Within r2SCAN, P_Cu in 2H delafossite copper aluminum dioxide (1/8 substitution) (remark: doubtful: the moment doesn't fit the electron count, so bands are partly filled on this k-mesh) is found to have a calculated largest spacing between adjacent energy levels near the Fermi level of 1.011 eV and a calculated highest occupied to lowest unoccupied eigenvalue gap of 0.000 eV.
In experiments on Mg0.5Zn0.5O (alloy), the band gap is 4.5 eV (film). Within r2SCAN, neutral V_O (site 1 of 6) in monoclinic ZnMgO2 [#8] (supercell size: 36 atoms) is found to have a calculated largest spacing between adjacent energy levels near the Fermi level of 2.098 eV and a calculated highest occupied to lowest unoccupied eigenvalue gap of 2.098 eV.
P_O (site 1 of 2) in monoclinic PuNa5O6 [#12] (1/18 substitution) was studied in HSE06 (remark: doubtful), where its calculated largest spacing between adjacent energy levels near the Fermi level equals 1.712 eV.
Measurements on ZnLa2BaO5 (I4/mcm) find an optical gap of 4.7 eV (roughly, from a Tauc plot for an indirect gap, at an unstated temperature, by diffuse reflectance, on a powder). Cd_Zn in tetragonal ZnLa2BaO5 [#140] (1/4 substitution) was studied in HSEsol, where its calculated largest spacing between adjacent energy levels near the Fermi level equals 4.431 eV and its calculated highest occupied to lowest unoccupied eigenvalue gap equals 4.431 eV.
Within B3LYP, InGa3As2Sb2 [C2] is found to have a calculated largest spacing between adjacent energy levels near the Fermi level of 0.814 eV and a calculated highest occupied to lowest unoccupied eigenvalue gap of 0.814 eV.
H_O (3-fold site) in monoclinic YSeO3F [#14] (1/12 substitution) was studied in GW (G0W0@r²SCAN), where its calculated largest spacing between adjacent energy levels near the Fermi level equals 2.685 eV and its calculated highest occupied to lowest unoccupied eigenvalue gap equals 2.685 eV.
Within HSE06, Co substituting for Al in WAlO4 [C2/m] (25% Co) (remark: doubtful: the moment doesn't fit the electron count, so bands are partly filled on this k-mesh) is found to have a calculated largest spacing between adjacent energy levels near the Fermi level of 0.833 eV, a calculated highest occupied to lowest unoccupied eigenvalue gap of 0.000 eV, a total magnetic moment per cell of 1 μ_B and a maximum local spin moment of 0.731 μ_B.
Within DD-r²SCANH, neutral H_i in triclinic CuCa2SrF8 [#2] (supercell size: 36 atoms) (remark: doubtful) is found to have a calculated largest spacing between adjacent energy levels near the Fermi level of 4.887 eV.
As measured, undoped SrTiO3 (perovskite, Pm-3m) has a band gap of 3.3 eV. Ir_Ti in cubic strontium titanium trioxide [#221] (1/8 substitution) was studied in PBE0 (remark: doubtful), where its calculated largest spacing between adjacent energy levels near the Fermi level equals 1.630 eV.
Within HSE06, orthorhombic AlGa2InP4 [#25] is found to have a calculated largest spacing between adjacent energy levels near the Fermi level of 2.224 eV and a calculated highest occupied to lowest unoccupied eigenvalue gap of 2.224 eV.
Measurements on undoped La2O3 (P-3m1) find a band gap of 5.4 eV. Si substituting for O (6-fold site) in hexagonal La2O3 [P-3m1] (5.56% Si) was studied in PBEsol, where its calculated largest spacing between adjacent energy levels near the Fermi level equals 1.021 eV and its calculated highest occupied to lowest unoccupied eigenvalue gap equals 0.000 eV.
As measured, undoped CuInS2 (tetragonal, I-42d) has a band gap of 1.5 eV (direct). Within GW (G0W0@HSE06), Mo_In in CuAu-ordered copper indium disulfide [#115] (1/8 substitution) (remark: doubtful) is found to have a calculated largest spacing between adjacent energy levels near the Fermi level of 0.571 eV and a calculated highest occupied to lowest unoccupied eigenvalue gap of 0.571 eV.
Within r2SCAN, S substituting for Sb (site 3 of 3) in Al8P2As3Sb3 [Cm] (1 in 6) is found to have a calculated largest spacing between adjacent energy levels near the Fermi level of 0.865 eV and a calculated highest occupied to lowest unoccupied eigenvalue gap of 0.000 eV.
Hf_Bi in tetragonal zircon bismuth vanadium tetraoxide (1/6 substitution) was studied in TPSSh, where its calculated largest spacing between adjacent energy levels near the Fermi level equals 2.596 eV, its calculated highest occupied to lowest unoccupied eigenvalue gap equals 0.310 eV, its total magnetic moment per cell equals 1 μ_B and its maximum local spin moment equals 0.436 μ_B.
In experiments on LaNbO4 (C2/c), the optical gap is 4.35 eV (from a fit that allows for excitons, at an unstated temperature, by diffuse reflectance, on a powder). Within HSE06, neutral V_La in monoclinic lanthanum orthoniobate (LaNbO4) [#13] (supercell size: 24 atoms) (remark: doubtful) is found to have a calculated largest spacing between adjacent energy levels near the Fermi level of 2.069 eV.
Within DD-r²SCANH, monoclinic zinc tungsten oxide is found to have a calculated largest spacing between adjacent energy levels near the Fermi level of 5.048 eV and a calculated highest occupied to lowest unoccupied eigenvalue gap of 5.048 eV.
Within PBEsol, neutral V_Cl (5-fold site) in tetragonal InCs2Cl5 [#107] (supercell size: 32 atoms) is found to have a calculated largest spacing between adjacent energy levels near the Fermi level of 2.163 eV and a calculated highest occupied to lowest unoccupied eigenvalue gap of 0.546 eV.
Zn_Ge in orthorhombic calcium metagermanate perovskite (1/8 substitution) was studied in DD-r²SCANH, where its calculated largest spacing between adjacent energy levels near the Fermi level equals 3.843 eV, its calculated highest occupied to lowest unoccupied eigenvalue gap equals 1.019 eV, its total magnetic moment per cell equals 2 μ_B and its maximum local spin moment equals 0.238 μ_B.
Within HISS, Tl_In (site 2 of 2) in rhombohedral InGd3O6 [#148] (1/4 substitution) is found to have a calculated largest spacing between adjacent energy levels near the Fermi level of 5.178 eV, a calculated highest occupied to lowest unoccupied eigenvalue gap of 5.178 eV, a total magnetic moment per cell of 84 μ_B and a maximum local spin moment of 6.923 μ_B.
Within HSE06, hexagonal barium nickel trioxide (BaNiO3) [#186] is found to have a calculated largest spacing between adjacent energy levels near the Fermi level of 3.328 eV and a calculated highest occupied to lowest unoccupied eigenvalue gap of 3.328 eV.
double perovskite strontium aluminum niobate was studied in DD-r²SCANH, where its calculated largest spacing between adjacent energy levels near the Fermi level equals 5.264 eV and its calculated highest occupied to lowest unoccupied eigenvalue gap equals 5.264 eV.
A neutral Al vacancy (site 3 of 3) in InAl3P3As [Pmm2] (32-atom cell) was studied in HISS (remark: doubtful: the moment doesn't fit the electron count, so bands are partly filled on this k-mesh), where its calculated largest spacing between adjacent energy levels near the Fermi level equals 0.917 eV, its calculated highest occupied to lowest unoccupied eigenvalue gap equals 0.000 eV, its total magnetic moment per cell equals 2 μ_B and its maximum local spin moment equals 0.464 μ_B.
Within DD-r²SCANH, rhombohedral Al3InAs2Sb2 [#160] is found to have a calculated largest spacing between adjacent energy levels near the Fermi level of 1.250 eV and a calculated highest occupied to lowest unoccupied eigenvalue gap of 1.250 eV.
Within r2SCAN, C_As in orthorhombic CaSr2NAs [#74] (1/6 substitution) is found to have a calculated largest spacing between adjacent energy levels near the Fermi level of 0.521 eV and a calculated highest occupied to lowest unoccupied eigenvalue gap of 0.521 eV.